[time-dependent r2SCAN] Ba3BiRuIrO9 (Cc): main peak of electron energy loss by TDDFT = 27.3 eV
[r2SCAN+rVV10] La5Te4I (R-3m): volume = 33.7 Å³ per atom
[Boltzmann equation in r2SCAN, with Gd's mass set to 88.9] Gd3InO6 (R-3), temperature: 300, mass of: Gd, mass: 88.9 (remark: without scattering by spins): mean lattice thermal conductivity at 300 K by the Boltzmann equation in r2SCAN, with one element's mass changed = 10.74 W/(m K), lattice thermal conductivity in its best direction at 300 K by the Boltzmann equation in r2SCAN, with one element's mass changed = 11.10 W/(m K), lattice thermal conductivity in its worst direction at 300 K by the Boltzmann equation in r2SCAN, with one element's mass changed = 10.01 W/(m K), ratio of the best direction's lattice thermal conductivity to the worst's at 300 K by the Boltzmann equation in r2SCAN, with one element's mass changed = 1.11, mean lattice thermal conductivity with one isotope of each element at 300 K by the Boltzmann equation in r2SCAN, with one element's mass changed = 10.77 W/(m K), lattice thermal conductivity along a at 300 K by the Boltzmann equation in r2SCAN, with one element's mass changed = 11.10 W/(m K)
[HSE] Cs2K2Cd3O5 (P-1): volume = 20.6 Å³ per atom
[Boltzmann equation in r2SCAN] LiZn2F5 (Cmcm): mean width of the phonons, as a share of their frequency, at 300 K by the Boltzmann equation in r2SCAN = 19.64 %
[r2SCAN+rVV10] Th3IrTe2 (C2/m): net moment = 0.00 μB per atom
[HSE] Ga7BN8 (Cm): calculated band gap with spin-orbit coupling = 3.39 eV
[r2SCAN, on the structure from r2SCANh, of the electrons alone, at long wavelengths] stannite Cu2CdSiTe4: refractive index in r2SCAN = 3.257, birefringence in r2SCAN = 0.094
[HSE] In2BiSe (P21/c): calculated least direct gap = 0.06 eV
[a calculation of effective masses (r2SCAN on HSE06's structure, without spin-orbit coupling)] Bi14MoO24 (P1): density-of-states mass of the electrons = 1.42 mₑ, density-of-states mass of the holes = 8.12 mₑ, mean hole mass = 8.23 mₑ, electrons' least distance to the next band, among the states near their edge = 0.18 eV, electron mass in the lightest direction = 0.79 mₑ, electron mass in the heaviest direction = 2.18 mₑ
[r2SCAN+rVV10] In4Se3S2 (C2/m): volume = 24.4 Å³ per atom
[r²SCAN] Zn3Se2S (Cc), (101) surface: surface energy = 0.46 J/m²
[r²SCAN] GdSeF (P4/nmm): net moment = 0.00 μB per atom
[r²SCAN] TmZnGe (P6_3/mmc): energy of formation = -0.74 eV per atom
[r2SCAN0] trirutile lithium hexafluorogermanate (remark: without LO-TO splitting): top optical phonon = 703 cm⁻¹
[HSE] spinel CuInSnS4 (Imma): calculated band gap = 1.32 eV [measured: CuInSnS4 (alloy, Fd-3m): band gap = 1.58 eV (80 K, photoluminescence)]